Calculated properties

[PBE] K3Cd2Cl7 (I4/mmm) (remark: doubtful): reciprocal of the direction-averaged inverse hole effective mass = 1.875 m0
[HSE06@PBE] Na2H2OS (Pm): calculated lowest direct band-gap energy E_dir = 4.203 eV
[PBE] NaZnHBr2 (Pmmm), at 5 GPa: calculated VBM–CBM gap = 1.51 eV
[PBEsol] ScAlN2 (R-3m) (remark: without LO-TO splitting): highest phonon wavenumber at q = 0 (without LO–TO splitting) = 680 cm^-1
[r2SCAN] SnSi3C2Ge2 (Pm), +2.4% shear strain between [001] and [010] (remark: doubtful: a label or description may not fit the structure that was computed): distance from germanium to the furthest atom in its first coordination sphere = 3.137 Å
[GFN1-xTB (tight binding)] TiSi4C5 (I-4m2): mean atomic volume = 11.3 Å3/atom
[WC] Hf2CTa (Imm2): heat of formation = -0.15 eV atom⁻¹
[PET-MAD-S 1.6+D3(BJ) (machine-learned potential)] Zn2SeTe (P-4m2), -1% uniaxial strain along [110]: lowest zone-centre optic mode frequency (negative when imaginary) = 66.69 cm^-1
[PBEsol] ZrTaSe4, two-dimensional (2D) nanosheet: DOS near EF (about ±0.2 eV) = 0.377 states/eV per atom
[PBE] LaFe2Si2 (I4/mmm): DOS near EF (about ±0.2 eV) = 0.688 states/eV per atom
[PBEsol] CdHgS2 (P3m1), -1% uniaxial strain along [0001]: average transverse strain = 0.323 %
[CHGNet 0.3.0 (machine-learned potential)] HfMoZrWO8 (P2): lowest zone-centre optic mode frequency (negative when imaginary) = -152.1 cm^-1
[HSE06] zinc(II) oxide (F-43m), -0.5% biaxial strain in the (111) plane: calculated lowest direct band-gap energy E_dir = 2.307 eV [expt.: unstrained ZnO (zinc blende, F-43m): band gap 3.27 eV]
[PBE+U] TiVO4 (P21/m), -4.5% biaxial strain in the (100) plane, other dimensions held: highest spin moment of any atom = 1.005 μB
[PBE+D3(BJ)] H2CdO2 (P-3m1), -1.6% biaxial strain in the (0001) plane: mean atomic volume = 9.8 Å3/atom [expt.: unstrained H2CdO2 (Cm): volume 9.85 Å³/atom (diffraction)]
[PBEsol] InBN2 (R3m), at 5 GPa: mean atomic volume = 10.1 Å3/atom
[r2SCAN] CuBiH4 (Cmmm): heat of formation = 0.53 eV atom⁻¹
[PBEsol] Pd2TeSeS2, two-dimensional (2D) nanosheet, +1% biaxial strain in its plane (remark: doubtful): ionisation energy = 5.31 eV
[PBEsol] NbW3O8 (Cmmm): density = 9.519 g/cc, average nearest-neighbor distance ⟨dNN⟩ = 1.990 Å, unit-cell edge length a = 6.989 Å, cell length b = 6.998 Å, c-axis lattice parameter = 5.510 Å, mean W-site bond distance (CN = 6) = 2.011 Å
[r2SCAN] 2H-gallium(III) antimonide: mean atomic volume = 28.8 Å3/atom
[PET-OMAD-S (machine-learned potential)] Ga7AlP3As5 (Cm), +1.5% uniaxial strain along [001]: mean atomic volume = 21.9 Å3/atom
[GW (G0W0 from LDA)] Ga2AlPAs2 (P3m1), +2.4% uniaxial strain along [0001], other dimensions held: calculated lowest direct band-gap energy E_dir = 0.949 eV
[PBEsol] Ba2RuTaO6 (P4/mmm): magnetic moment per atom = 0.11 Bohr magnetons per atom
[r2SCAN] Sc3AlN4 (P21/m), -2.4% biaxial strain in the (001) plane: mean atomic volume = 10.3 Å3/atom
[PBEsol] ZrGe2O (Cmmm): DOS near EF (about ±0.2 eV) = 0.301 states/eV per atom
[PBEsol] TiTaGe2 (Cmmm), at 5 GPa (remark: doubtful): mean carrier speed at the Fermi energy = 4.391 10⁵ m/s
[PBE] MgY4Ni (F-43m): unit-cell edge length a = 13.65 Å [expt.: a = 13.676 Å (X-ray diffraction)]
[SCAN] NaH (Fm-3m), -1% biaxial strain in the (001) plane: mean atomic volume = 13.4 Å3/atom [expt.: unstrained NaH (Fm-3m): volume 14.53 Å³/atom (diffraction)]
[rev-vdW-DF2] SnGeSeTe (Pmn21), +3% biaxial strain in the (010) plane, other dimensions held (remark: doubtful): average electron effective mass = 0.30 m0
[PET-OMat-S (machine-learned potential)] CuScPCl (R3m) (remark: doubtful: it includes the strain energy of another functional's geometry): heat of formation = -0.80 eV atom⁻¹
[PBE+U] Pb2TiZrO6 (P4/mcc): calculated VBM–CBM gap = 2.19 eV
[LDA] LiCa2LaTi4O12 (I4/mmm), at 16 GPa: mean atomic volume = 10.4 Å3/atom